DFT results

AM05 predicts that CrB (Cmcm) has an average DOS within approximately ±0.2 eV of the Fermi level of 0.669 states/eV per atom and a Fermi-surface average of v_F of 3.403 10⁵ m/s.
GGA-PBEsol predicts that Ca2La4Sn2PN (No. 139) (remark: without LO-TO splitting) has a highest phonon wavenumber at q = 0 (without LO–TO splitting) of 362 1/cm.
GGA-PBEsol predicts that ordered Ga0.5Al0.5N (No. 123) (+3% uniaxial strain parallel to [100]) has a n_∞ (orientational average) of 2.581.
optB88-vdW gives PdAuNiSn2 (P3m1) a theoretical bandgap energy of 0.00 eV.
HSE gives zinc-blende gallium bismuthide a theoretical bandgap energy of 0.00 eV.
DSH+SOC gives La3LuO6 (P3m1) (+3.6% uniaxial strain along [0001], other dimensions held) a theoretical bandgap energy of 6.49 eV.
r²SCAN predicts that ScSnTe (P4/nmm) (at 2 GPa) has a cell length a of 4.056 Å, a c-axis lattice parameter of 8.945 Å, a density ρ of 6.572 g/cm³, an avg. NN distance r_NN of 2.956 Å, a minimum first-shell distance around Sc of 2.999 Å and a distance from scandium to the furthest atom in its first coordination sphere of 3.210 Å.
r²SCAN gives ordered BaGaTa0.5Nb0.5O5 (No. 2) a cell length a of 5.837 Å, a unit-cell parameter b of 5.935 Å, a c-axis lattice parameter of 7.542 Å, a density ρ of 6.155 g/cm³, an avg. NN distance r_NN of 1.979 Å and a minimum first-shell distance around Nb of 1.957 Å.
GGA-PBEsol gives ScTi (No. 187) (3/3 superlattice) a density ρ of 3.881 g/cm³, an avg. NN distance r_NN of 2.913 Å, a cell length a of 3.075 Å, a c-axis lattice parameter of 14.55 Å, a mean interatomic distance between titanium and its 12 nearest neighbouring atoms of 2.972 Å and a mean interatomic distance between scandium and its 12 nearest neighbouring atoms of 3.111 Å.
PET-MAD-S 1.6+D3(BJ) (machine-learned potential) predicts that elpasolite Cs2NaLuBr6 has a volume per atom of 34.4 A^3/atom.
GGA-PBEsol predicts that La2AsTe (No. 166) has a lowest zone-centre optic mode frequency (negative when imaginary) of 101.8 1/cm, a phonon-limited in-plane resistivity ρ_ab at 300 K of 22.61 μΩ cm, a phonon-limited resistivity along the c axis at 300 K of 30.15 μΩ cm, an electron-phonon coupling constant λ of 0.245 and an electronic MFP λ_e (T = 300 K) of 9.131 nm.
r²SCAN+SOC gives Sc2InSe (No. 166) a volume per atom of 22.4 A^3/atom.
HSE gives Lu2SbTe (R3m) a volume per atom of 28.3 A^3/atom.
rVV10 gives MgLaCuGa (No. 216) an average DOS within approximately ±0.2 eV of the Fermi level of 0.488 states/eV per atom and a Fermi-surface average of v_F of 5.845 10⁵ m/s.
r²SCAN gives V3Co2Ir (No. 12) an average DOS within approximately ±0.2 eV of the Fermi level of 1.079 states/eV per atom.
DFT-LDA predicts that BaAs2Te4 (R-3m) has a Voigt–Reuss–Hill shear modulus of 28.76 GPa, an E_Hill of 72.81 GPa, an elastic stiffness c11 of 85.06 GPa, an elastic stiffness c12 of 21.90 GPa, an elastic stiffness c13 of 42.65 GPa and an elastic stiffness c33 of 85.51 GPa.
HSE gives Heusler Fe2GaV ((001)-plane biaxial strain: -2.25%) a lowest zone-centre optic mode frequency (negative when imaginary) of 223.2 1/cm.
r²SCAN predicts that Cd2GaAl (C2/m) has an average DOS within approximately ±0.2 eV of the Fermi level of 0.323 states/eV per atom and a Fermi-surface average of v_F of 13.27 10⁵ m/s.
WC predicts that NaK3ZrSe4 (No. 215) has a ΔH_f of -1.11 eV per atom.
SOGGA gives BeCu2GeSe4 (No. 121) a ΔH_f of -0.31 eV per atom.
r²SCAN gives Mg3SnO (No. 221) a density ρ of 4.200 g/cm³, an avg. NN distance r_NN of 2.353 Å, a cell length a of 4.346 Å and an average distance from the Mg site to its 2 nearest neighbors of 2.173 Å.
r²SCAN gives AuGa5 (No. 189) a lowest zone-centre optic mode frequency (negative when imaginary) of -52.08 1/cm.
optB86b-vdW gives BaSrCdAs2 (No. 36) ((001)-plane biaxial strain: -3%) a theoretical bandgap energy of 0.47 eV.
vdW-DF2 gives Sc2Ni2Ge (No. 71) a theoretical bandgap energy of 0.00 eV.
r²SCAN+SOC gives Zr2Zn2Ag2InAl (P-4m2) an average DOS within approximately ±0.2 eV of the Fermi level of 0.356 states/eV per atom.
WC gives CdNi2Ga (P4/mmm) an average DOS within approximately ±0.2 eV of the Fermi level of 0.542 states/eV per atom and a Fermi-surface average of v_F of 5.294 10⁵ m/s.
r²SCAN gives ordered NaHf0.5Zr1.5N3 (No. 8) a max. Γ phonon freq. (computed cell) of 672.9 1/cm and a mixing energy relative to NaHf2N3 and NaZr2N3 in the P-3m1 structure of 0.779 meV/atom.
GGA-PBEsol gives dreyerite (BVO) ((001)-plane biaxial strain: +0.75%) a volume per atom of 14.4 A^3/atom. Experiment gives unstrained BiVO4 (I41/amd) a volume of 14.63 Å³/atom (diffraction).
GW (G₀W₀@r²SCAN) gives Al4CSO3 (No. 36) a theoretical bandgap energy of 5.95 eV.
GGA-PBEsol gives CuAsS (No. 31) an average DOS within approximately ±0.2 eV of the Fermi level of 0.366 states/eV per atom, a Voigt–Reuss–Hill shear modulus of 26.85 GPa, an E_Hill of 73.64 GPa, a Drude plasma energy ħω_p averaged over directions of 3.961 eV, a direction-averaged resistivity scaling figure of merit (ρ_0λ) of 18.05 10⁻¹⁶ Ω m² and a Poisson's ratio (Voigt–Reuss–Hill average) of 0.371.
GGA-PBEsol predicts that ordered Rb0.5K0.5ZnAs (No. 164) has a ΔH_f of -0.43 eV per atom.
HSE gives Al3N2P (P3m1) (+4.5% shear strain between [0001] and [11-20]) a theoretical bandgap energy of 0.00 eV.